First-principles data

According to PBEsol, tetragonal BaRh2P2 (I4/mmm) has a 300 K lattice-scattering resistivity in the basal plane of 30.07 uOhm cm, a phonon resistivity ρph parallel to c at T = 300 K of 36.81 uOhm cm, a dimensionless electron–phonon coupling λel-ph of 0.488 and an electron MFP at 300 K of 4.643 nm.

At the PBEsol level, Ru3Pt (P-6m2) (on the lattice of Ru3Cu) shows a 300 K lattice-scattering resistivity in the basal plane of 7.418 uOhm cm, a phonon resistivity ρph parallel to c at T = 300 K of 13.59 uOhm cm, a dimensionless electron–phonon coupling λel-ph of 0.363 and an electron MFP at 300 K of 7.675 nm.

At the r2SCAN level, hexagonal Mo2AsB (P-6m2) (using the Mo2AsP cell parameters) shows a 300 K lattice-scattering resistivity in the basal plane of 40.84 uOhm cm, a phonon resistivity ρph parallel to c at T = 300 K of 57.37 uOhm cm, a dimensionless electron–phonon coupling λel-ph of 0.534 and an electron MFP at 300 K of 3.753 nm.

At the r2SCAN level, hcp Sc (P63/mmc) (at 3 GPa) shows a 300 K lattice-scattering resistivity in the basal plane of 82.34 uOhm cm, a phonon resistivity ρph parallel to c at T = 300 K of 32.89 uOhm cm, a dimensionless electron–phonon coupling λel-ph of 0.668 and an electron MFP at 300 K of 1.835 nm. When Sc (P63/mmc) at ambient pressure is measured, the resistivity is 70.9 μΩ cm (in the basal plane, 295 K, handbook value). When Sc (hcp, α, P63/mmc) at ambient pressure is measured, the resistivity is 26.88 μΩ cm (along c, 300 K).

According to PBEsol, hexagonal ScAuGe (P6_3mc) (remark: doubtful) has a 300 K lattice-scattering resistivity in the basal plane of 41.89 uOhm cm, a phonon resistivity ρph parallel to c at T = 300 K of 121.4 uOhm cm, a dimensionless electron–phonon coupling λel-ph of 0.280 and an electron MFP at 300 K of 48.06 nm. When it is measured, the resistivity is 60 μΩ cm (polycrystal, 300 K).

According to PBEsol, hexagonal CaPt5 (P6/mmm) has a 300 K lattice-scattering resistivity in the basal plane of 19.42 uOhm cm, a dimensionless electron–phonon coupling λel-ph of 0.340 and an electron MFP at 300 K of 7.914 nm.

At the r2SCAN level, blue gold (AuIn2) (-1% uniaxial deformation along [001]) shows a 300 K lattice-scattering resistivity in the basal plane of 7.786 uOhm cm, a phonon resistivity ρph parallel to c at T = 300 K of 8.018 uOhm cm, a dimensionless electron–phonon coupling λel-ph of 0.412 and an electron MFP at 300 K of 15.11 nm. Measurements on unstrained AuIn2 (Fm-3m) find a resistivity of 8 μΩ cm (295 K, quoted from Jan et al.) and a resistivity of 6.3 μΩ cm (273 K).

At the PBEsol level, beta1-trinickel silicide (-1.6% uniaxial deformation along [111]) (remark: doubtful) shows a 300 K lattice-scattering resistivity in the basal plane of 36.47 uOhm cm, a phonon resistivity ρph parallel to c at T = 300 K of 34.56 uOhm cm, a dimensionless electron–phonon coupling λel-ph of 0.108 and an electron MFP at 300 K of 10.75 nm. Experimentally, unstrained Ni3Si (Pm-3m) has a resistivity of 90 μΩ cm (295 K, upper end of the range 80–90 quoted in a review's table) and a resistivity of 93 μΩ cm (293 K).